Computed values

Fe$_{2}$Pd$_{7}$ (C2/m) / DFT-r2SCAN / shear modulus: 62 GPa / Young modulus: 167 GPa
BiW2O7 (I4/mmm), (001) surface / r²SCAN+rVV10 / surface energy γ: 0.3 J/m²
rutile O$_{2}$Sn(110) / r²SCAN+rVV10 / surface energy γ: 1.6 J/m²
BaCu$_{2}$O$_{4}$ (I4$_{1}$/a) / DFT-r2SCAN / ΔH$_{f}$: -1.4 eV per atom
Al$_{2}$Br$_{3}$P (I-42d) / DFT-r2SCAN / cell volume per atom: 28 Å3/atom
Cs$_{2}$Cu$_{2}$Li$_{2}$Te$_{3}$(001) (I-4m2), atoms: as cut / HSE06, as a correction to r²SCAN+rVV10 / ionisation energy calculated with HSE06: 1.59 eV / E$_{vac}$ − E$_{C}$ (HSE06): -0.16 eV
AlCsLi$_{2}$O$_{3}$ (Ama2) / G0W0@r²SCAN / min. E$_{g}$^dir (G0W0, r2SCAN start): 6.75 eV / smallest vertical gap minus band gap by single-shot GW on r2SCAN orbitals: 0.00 eV
double perovskite Ba$_{2}$CaO$_{6}$W (Fm-3m) / DFT-r2SCAN / net magnetic moment μ: 0.0 μB/atom
Hg$_{2}$In$_{4}$S$_{11}$SeSn$_{2}$ (C2/m) / r²SCAN+rVV10 / bulk modulus: 57 GPa
B$_{4}$Gd$_{2}$MgO$_{10}$ (P2$_{1}$/c) / an estimate of Ce³⁺'s light (r²SCAN+U ΔSCF and a learned potential's force constants, scaled to measurement) / est. Ce(III) 5d-to-4f transition energy in emission: 3.13 eV
K3MoO5 (P3m1) / r²SCAN+U / ΔH$_{f}$: -2.0 eV per atom
AsPS$_{2}$Si$_{2}$Ti (Pnma) / DFT-r2SCAN / ΔH$_{f}$: -0.7 eV per atom